Computed values

| Compound | Symmetry | Case | observed | Theory | Remark | Result |
|---|---|---|---|---|---|---|
| triclinic Ru<sub>3</sub>Ga<sub>4</sub> | P-1 | neutral Ga-site vacancy (V<sub>Ga</sub>) (7-fold site), calculated in a cell of 35 atoms | - | PBEsol | - | mean outward displacement of first-shell atoms from the defect site -0.051 angstrom; displacement d<sub>max</sub> of the most displaced host atom 0.214 angstrom |
| monoclinic BiSb<sub>3</sub>SeTe<sub>5</sub> | Cm | neutral interstitial H (H<sub>i</sub>), 30-atom supercell, referenced to the pure elements | - | LDA | doubtful: it includes the strain energy of another functional's geometry | E<sub>form</sub> 0.75 eV |
| tetragonal SnGeO<sub>4</sub> | I4<sub>1</sub>md | - | - | r2SCAN | doubtful: it includes the strain energy of another functional's geometry | ΔE<sub>f</sub> -1.85 eV/atom |
| Ga<sub>6</sub>Te<sub>3</sub>SeS<sub>2</sub> | - | freestanding sheet | - | PBE+D4 | doubtful | E<sub>vac</sub> − E<sub>CBM</sub> 4.08 eV |
| cadmoselite (CdSe) | - | (10-10) face, thickness t = 7.6 Å | CdSe (P63mc): ionisation energy 6.62 eV (photoemission) | PBE | - | ionization potential 5.72 eV |
| orthorhombic ReCoP | Pnma | (010) face, thickness t = 5.7 Å | - | PBE | - | WF 5.08 eV |
| monoclinic PdPtGe | Cm | As dopant on a Ge site (As<sub>Ge</sub>) (next to 4 Pd and 5 Pt), 1 out of 9 | - | PBEsol | - | D(E) averaged from about 0.4 eV below to about 0.4 eV above E<sub>F</sub> 0.178 states/eV per atom |
| rhombohedral Ca<sub>3</sub>La<sub>3</sub>Pb<sub>2</sub> | R-3m | - | - | SevenNet-l3i5 (machine-learned potential) | - | Voigt–Reuss–Hill shear modulus 13.44 GPa; aggregate Young's modulus Y (VRH) 35.32 GPa; C<sub>11</sub> 54.05 GPa; C<sub>12</sub> 24.16 GPa; C<sub>13</sub> 18.70 GPa; C<sub>33</sub> 53.87 GPa |
| B11 ZrAg | P4/nmm | (110) face, thickness t = 7.3 Å | - | rev-vdW-DF2 | - | D(E) averaged from about 0.2 eV below to about 0.2 eV above E<sub>F</sub> 0.970 states/eV per atom |
| monoclinic H<sub>4</sub>MnO<sub>2</sub>BrCl | Cm | - | - | r2SCAN | not the ground state; doubtful | electron band mass 1.99 m₀ |
| CuAu-type NiPt | - | - | - | PBE | - | volume 13.4 Å^3/atom |
| monoclinic HfZrO<sub>4</sub> | Pc | - | - | r2SCAN | - | minimum nearest-neighbour distance 2.024 angstrom |
| KRb3Na4Te4 (potassium rubidium sodium telluride) | P-43m | - | - | r2SCAN | - | electron band mass 0.28 m₀ |
| zincblende ScN | - | - | - | PBEsol | - | a 4.839 angstrom |
| Bi4Sb4Se7STe4 | - | sheet | - | WC | - | computed E<sub>gap</sub> 0.94 eV |
| tetragonal CeAsS | P4/nmm | Se dopant on a S site (Se<sub>S</sub>), 25% Se doping | - | LDA | doubtful | M<sub>tot</sub> per cell 2.362 Bohr magnetons |
| ZrS<sub>3</sub> | - | freestanding sheet | - | PBE | - | E<sub>vac</sub> − E<sub>CBM</sub> 4.85 eV |
| K3TaSb2O9 | P-3m1 | neutral O vacancy (next to 2 Sb), 30-atom cell, from the pure elements | - | PBEsol | doubtful: it includes the strain energy of another functional's geometry | E<sub>form</sub> 3.24 eV |
| α-LiAlO2 | R-3m | (11-20) surface, 5.7 Å film | - | r2SCAN | - | ionization potential 6.31 eV |
| orthorhombic Ti<sub>2</sub>HgSn | Pmmm | - | - | PBEsol | - | a 2.990 angstrom; cell parameter along the b axis 4.128 angstrom; lattice parameter c 5.899 angstrom |
| orthorhombic W<sub>2</sub>MoSi<sub>6</sub> | Fmmm | (010) face, thickness t = 11.8 Å | - | r2SCAN | - | WF 4.61 eV |
| delta-GaSe | P63mc | sheet, 3 layers | GaSe (P-6m2): ionisation energy 5.4 eV (ultraviolet photoemission in ultrahigh vacuum) | PBE+D3(BJ) | - | ionization potential 5.32 eV |
| AgTcO4 | I41/a | (001) surface, 11.1 Å film | - | LDA | - | surface energy per unit area 0.39 J m⁻² |
| ScS | - | film with its surfaces parallel to the (110) planes, roughly 11 Å in thickness, outermost Sc sites occupied by Lu | - | r2SCAN | - | WF 2.92 eV |
| ZrTiN2 | R-3m | V substituting for Ti, 1 in 7 | - | PBEsol | - | D(E) averaged from about 0.4 eV below to about 0.4 eV above E<sub>F</sub> 0.415 states/eV per atom |
| cubic Ti<sub>2</sub>MoAl | Fm-3m | neutral Ti-site vacancy (V<sub>Ti</sub>), 32-atom supercell, referenced to the pure elements | - | PBE | doubtful: it includes the strain energy of another functional's geometry | E<sub>form</sub> 2.88 eV |
| Cr3Si-type Nb<sub>3</sub>Si | - | - | - | PBEsol | - | Voigt–Reuss–Hill shear modulus 89.67 GPa; aggregate Young's modulus Y (VRH) 233.4 GPa; C<sub>11</sub> 348.3 GPa; C<sub>12</sub> 119.9 GPa; C<sub>44</sub> 76.24 GPa; Poisson's ratio from the Hill-averaged bulk and shear moduli 0.301 |
| monoclinic ScCu<sub>2</sub>InO<sub>4</sub> | C2/m | (010) face, thickness t = 8.1 Å | - | PBEsol+U | doubtful: it includes the strain energy of another functional's geometry | surface energy per unit area 1.15 J m⁻² |
| orthorhombic PdNiGeSi | Pmn2<sub>1</sub> | (010) face, thickness t = 10.9 Å | - | PBEsol | - | average nearest-neighbour interatomic distance 2.372 angstrom; height difference between the highest and lowest nuclei in the film 9.905 angstrom; minimum nearest-neighbour distance 2.350 angstrom |
| Pb | Im-3m | - | - | LDA | - | D(E) averaged from about 0.4 eV below to about 0.4 eV above E<sub>F</sub> 0.527 states/eV per atom |
| orthorhombic Na<sub>6</sub>Cl<sub>5</sub>I | Cmmm | neutral interstitial Li (Li<sub>i</sub>), 24-atom supercell, referenced to the pure elements | - | PBE | doubtful: it includes the strain energy of another functional's geometry | E<sub>form</sub> 1.98 eV |
| rock-salt CaTe | Fm-3m | neutral Cu interstitial, 32-atom cell | - | PBE | doubtful | M<sub>tot</sub> per cell 0.476 Bohr magnetons; max. atomic spin moment m<sub>s</sub> 0.016 Bohr magnetons |